| crystal | symmetry | system | theory | remark | result | expt. |
|---|---|---|---|---|---|---|
| CuNiAs2 | P-3m1 | - | DFT (r2SCAN) | - | density 7.518 g/cm3; average nearest-neighbor distance 2.435 Å; a-axis lattice constant 3.730 Å; length of lattice vector c 4.989 Å; mean As-site bond distance (CN = 6) 2.492 Å | - |
| Ga2Rb2SeTe3 | C2 | - | DFT-PBEsol | - | directionally averaged hole effective mass (harmonic mean) 0.466 m_0; GH 8.81 GPa; Young's modulus (Voigt–Reuss–Hill average) 23.10 GPa; VRH Poisson's ratio 0.311; longitudinal wave speed cL in a polycrystal 2.647 km/s | - |
| In4AlAs5 | I-4m2 | - | PET-OMAD-S (machine-learned potential) | - | single-crystal elastic constant C44 34.73 GPa; VRH Poisson's ratio 0.296; Vickers hardness HV from an empirical formula 3.915 GPa; longitudinal wave speed cL in a polycrystal 4.119 km/s; polycrystalline transverse sound velocity 2.217 km/s; Debye temperature ΘD from the average sound velocity 245.3 K | - |
| AgY2NaSe4 | P2/m | under uniaxial strain of -2% in the [010] direction | hybrid DFT (HSE06) | - | calculated energy gap 2.4 eV | - |
| Al2AgCuSe2Te2 | P1 | - | TM | - | enthalpy of formation -0.4 eV atom⁻¹ | - |
| CaPd2Au4 | I4/mmm | - | r²SCAN+SOC | - | mean atomic volume 18 Å³ per atom | - |
| SiHF3 | Cmc2_1 | at 4.5 gigapascals | SevenNet-0+D3(BJ) (machine-learned potential) | - | wavenumber of the lowest-lying optical phonon at the Brillouin zone centre (negative if imaginary) 40.79 cm⁻¹ | - |
| CsYLuF7 | Amm2 | - | hybrid DFT (HSE06) | - | calculated lowest direct band-gap energy E_dir 8.876 eV | - |
| CsScTe2 | R3m | - | DFT-PBEsol | - | me* 0.58 m_0 | - |
| 4H-ZnS | - | at 2.5 gigapascals | DFT-PBEsol | without LO-TO splitting | highest phonon wavenumber at q = 0 (without LO–TO splitting) 351 cm⁻¹ | ZnS (F-43m) at ambient pressure: highest zone-centre phonon = 277 cm⁻¹ (Raman scattering at room temperature) |
| Cd2MgS2Te | P3m1 | under biaxial strain of +4.5% in the (0001) plane | SevenNet-l3i5 (machine-learned potential) | - | wavenumber of the lowest-lying optical phonon at the Brillouin zone centre (negative if imaginary) 36.50 cm⁻¹ | - |
| Na6K3As2P | Immm | under biaxial strain of +1.5% in the (010) plane | PET-OMat-S (machine-learned potential) | without LO-TO splitting | highest phonon wavenumber at q = 0 (without LO–TO splitting) 197 cm⁻¹ | - |